With MACE-MPA-0+D3(BJ) (machine-learned potential), we obtain for MgSn3O4 (space group P4mm, #99) (remark: doubtful: the cell is unstable against strain in DFT) an incompressibility of 48 GPa.

Calculations on a two-dimensional crystal of Sb2STe2 (biaxially strained in plane by +2.25%) with HSE06@PBE (remark: doubtful: the k-points may have missed a band edge, or a crossing of bands) yield a computed energy band gap of 1.16 eV.

With PBE+D3(BJ), we obtain for beta-indium(II) selenide (under 0.5 GPa) an average volume per atom of 28.7 Å³ per atom.

Calculations on bismuth disulfide (space group C2/m, #12) with GGA-PBE yield a computed minimum direct band gap of 1.225 eV.

With rSCAN, we obtain for TaWCSi (space group R3m, #160) (remark: doubtful: it includes the strain energy of another functional's geometry) a formation energy from the elements of -0.12 eV atom⁻¹.

Calculations on RuCuGa4 (space group Pmmm, #47) (ε_biax = +0.75% in the (001) plane) with MACE-MPA-0 (machine-learned potential) yield an average volume per atom of 16.2 Å³ per atom.

Calculations on SnSi2 (space group Imma, #74) (under +1.5% shear between [100] and [001]) with GGA-PBEsol yield a computed energy band gap of 0.00 eV.

Calculations on TaTi3Si2Ge2 (space group Pmmm, #47) with GGA-PBE yield an average volume per atom of 15.8 Å³ per atom.

Calculations on MoN (space group P63/mmc) (-0.8% uniaxial strain along [11-20]) with GGA-PBEsol yield an average volume per atom of 9.8 Å³ per atom. In the lab, unstrained MoN (P63mc) shows a volume of 10.01 Å³/atom (diffraction).

Calculations on CoIn2 (space group I4/mmm) with GGA-PBE yield a near-Fermi-level density of states (DOS, window half-width ≈ 0.2 eV) of 0.769 states/eV per atom, a mean Fermi speed of 4.384 10⁵ m/s, a near-EF spin polarization of -12.30 % and a maximum atom-resolved spin moment of 0.750 μB.

Calculations on hcp Ni (space group P63/mmc) with MEAM (force field) yield a structural energy difference ΔE relative to the fcc phase of 20.68 meV/atom.

Calculations on beta-bismuth(I) iodide (space group C2/m, #12) with LDA yield an orientationally averaged effective hole mass (harmonic average) of 0.338 m_0.